Calculated properties

## MnPd4In (C2/m)
DFT-r2SCAN results
maximum spin moment within an atomic sphere: 4.16 Bohr magnetons

## PdTe (Fm-3m)
DFT-r2SCAN results
imaginary dielectric function ε_2 (interband only) at 0.5 eV: 52
imaginary dielectric function ε_2 (interband only) at 0.75 eV: 28
imaginary dielectric function ε_2 (interband only) at 1 eV: 26
imaginary dielectric function ε_2 (interband only) at 1.25 eV: 9.5
imaginary dielectric function ε_2 (interband only) at 1.5 eV: 4.1
imaginary dielectric function ε_2 (interband only) at 2 eV: 2.2

## VCr2Te4 (C2/m, No. 12)
DFT-r2SCAN results
modulus of rigidity (G): 32.2 GPa
tensile modulus: 80.2 GPa
Poisson's ratio: 0.24
density ρ: 6.30 g/cm³
bulk modulus under hydrostatic loading: 51.2 GPa
elastic anisotropy index Aᵁ: 0.39

## YPdSi3 (P2/m)
DFT-r2SCAN results
unscreened free-electron (Drude) plasma energy: 3.93 eV
lowest principal unscreened plasma frequency: 2.48 eV
ħω of the lowest plasmon: 17.11 eV
absorptance averaged over the solar spectrum in the opaque limit: 46 %
T_vis of a 10 nm film: 25 %
width of the hyperbolic frequency range: 0.00 eV

## CaPt4Sb2 (P42/mnm)
DFT-r2SCAN results
minimum Pt–Sb interatomic distance: 2.64 Å
minimum Ca–Sb interatomic distance: 3.21 Å

## C5H7N3O2S (P21/c, No. 14)
r2SCAN+rVV10 results
ΔH_f: -0.30 eV atom⁻¹

## MnMgF4 (Cmmm, No. 65)
r2SCAN+U results
⟨μ_spin(Mn)⟩ including induced moments: 5 Bohr magnetons

## SnGa2Ta5 (Fmmm, No. 69)
DFT-r2SCAN results
computed band gap: 0.00 eV
experimental value: SnGa2Ta5 (I4/mcm): band gap 0 eV (a metal, no gap)

## IrSrO3 (C2/c, No. 15)
DFT-r2SCAN results
g(E_F): 0.38 per eV per atom

## Au2Cu2Ti (C2/m, No. 12)
DFT-r2SCAN results
g(E_F): 0.46 per eV per atom

## Ga12BaGe4 (Im-3, No. 204)
DFT-r2SCAN results
average atomic basin volume of barium from Bader analysis: 26.2 Å³
average atomic basin volume of gallium from Bader analysis: 20.0 Å³
average atomic basin volume of germanium from Bader analysis: 23.0 Å³

## SnRhFeTi (F-43m, No. 216)
DFT-r2SCAN results
bulk modulus K: 169 GPa

## NbMnLaBaO6 (P1, No. 1)
r2SCAN+U results
electron effective mass m*: 3.20 m0

## C13H12F2N2O4 (Pc, No. 7)
r2SCAN+rVV10 shifted to the HSE06 gap results
direct absorption edge (α = 1 μm⁻¹): 4.45 eV
computed absorption onset energy minus bandgap: 0.40 eV
direct absorption edge (α = 10 μm⁻¹): 4.64 eV
direct absorption coefficient at 589 nm: 0.00 per μm
photovoltaic efficiency limit of a 0.5 μm film from direct optical transitions: 0.0 %

## Ba2Sr3Nb10O30 (P1)
DFT-r2SCAN results
electron effective mass m*: 1.30 m0

## Li2UPuN4 (I-4m2)
DFT-r2SCAN results
μ_0M_s: 0.44 T

## Au3AgAc2 (Pmm2, No. 25)
DFT-r2SCAN results
average volume per atom: 26.5 Å3/atom

## SrGeN (P4/nmm, No. 129)
DFT-r2SCAN results
n(Ge 4s) per atom summed over filled states: 1.5
occupied Ge 4s band center relative to the Fermi level: -8.21 eV
n(Ge 4p) per atom summed over filled states: 2.3
occupied Ge 4p band center relative to the Fermi level: -3.67 eV
n(N 2p) per atom summed over filled states: 4.5
occupied N 2p band center relative to the Fermi level: -3.11 eV

## Pt9Mg2Sc (P4/mmm, No. 123)
DFT-r2SCAN results
mean ε2 over 800–2500 nm (interband only, no Drude term): 33

## C12H14Cu3I3N4S (P-1, No. 2)
r2SCAN+rVV10 results
E above hull: 220 meV/atom
cohesive energy (E_coh): 4.51 eV atom⁻¹
density ρ: 2.88 g/cm³
ΔH_f (incl. SOC): -0.066 eV atom⁻¹

## Nb2Ta4Hf (Ama2, No. 40)
DFT-r2SCAN results
average volume per atom: 18.9 Å3/atom

## Tl2Ti2O7 (C2/m)
DFT-r2SCAN results
ΔH_f: -2.12 eV atom⁻¹

## Pd2TiZr (P21/m, No. 11)
DFT-r2SCAN results
modulus of rigidity (G): 42.7 GPa
tensile modulus: 117 GPa
Poisson's ratio: 0.37
density ρ: 8.59 g/cm³
bulk modulus under hydrostatic loading: 142 GPa
elastic anisotropy index Aᵁ: 2.0

## Ba3InCmS6 (R-3c, No. 167)
DFT-HSE06 results
computed band gap: 3.38 eV